BaSrLaRuO6 [R3] | PBEsol | volumetric mass density: 6.208 g cm⁻³ | mean nearest-neighbour distance: 2.128 Å | a: 6.036 Å | c: 14.27 Å | average distance d_avg from Ba to the 12 nearest atoms: 3.008 Å | average distance d_avg from Sr to the 12 nearest atoms: 2.992 Å
Cs2LiVO4 [No. 36] | PBEsol | a: 5.999 Å | b lattice parameter: 12.12 Å | c: 8.135 Å | volumetric mass density: 4.353 g cm⁻³ | mean nearest-neighbour distance: 2.073 Å | average distance d_avg from Li to the 4 nearest atoms: 1.967 Å; vs experimental value: a = 6.105, b = 12.226, c = 8.155 Å (diffraction, on the paper's own axes)
AlAs, (110)-oriented film, roughly 14 Å in thickness, outermost As sites occupied by P | revTPSS | electron affinity: 4.5 eV
cubic SrHfO3, Bi replacing Hf (Bi_Hf), 1 in every 8 substituted | r2SCAN | a: 4.134 Å | average bond length at the dopant site (6 nearest neighbors): 2.139 Å | relative change in volume per atom: 2.109 %
CsRbI2 [P4/mmm] | PBE+D3 | calculated widest band gap in the vicinity of the Fermi level: 3.595 eV | calculated gap between the highest occupied and lowest unoccupied levels: 3.595 eV
half-Heusler TiNiSn [No. 216], (1 1 0)-oriented surface, 8.3 Å thick layer | PBEsol | ionization potential (IP): 4.3 eV
CoNiRu [Imm2], (010) surface, 7.1 Å film | PBEsol | γ_surf: 3.2 J m-2
La3AlO6 [Cmc21] | PBEsol (remark: doubtful) | harmonic average of the effective mass of holes over crystal directions: 2.090 mₑ
ordered CsYCdTe2.5Se0.5 [No. 38] | PET-OMat-S+D3(BJ) (machine-learned potential) | transverse wave speed c_T in a polycrystalline solid: 1.662 km s⁻¹ | Debye temperature from elastic constants: 167.4 K
Cu3Sn [P63/mmc], (0001) surface, 6.5 Å film | r2SCAN+D3(BJ) | workfunction: 4.6 eV
brookite (TiO2), (0 1 0)-oriented surface, 4.6 Å thick layer | SevenNet-0 (machine-learned potential) | γ_surf: 0.5 J m-2; vs experimental value: TiO2 (brookite, Pbca): mean surface energy = 1 J/m² (calorimetry)
Y3Sc2AlN6 [P3m1], Pb substituting for Sc (site 2 of 2), 1 in 6 | PBE (remark: doubtful: the moment doesn't fit the electron count, so bands are partly filled on this k-mesh) | total spin magnetic moment of the cell: 0.502 μB | largest single-site spin moment (m_max): 0.111 μB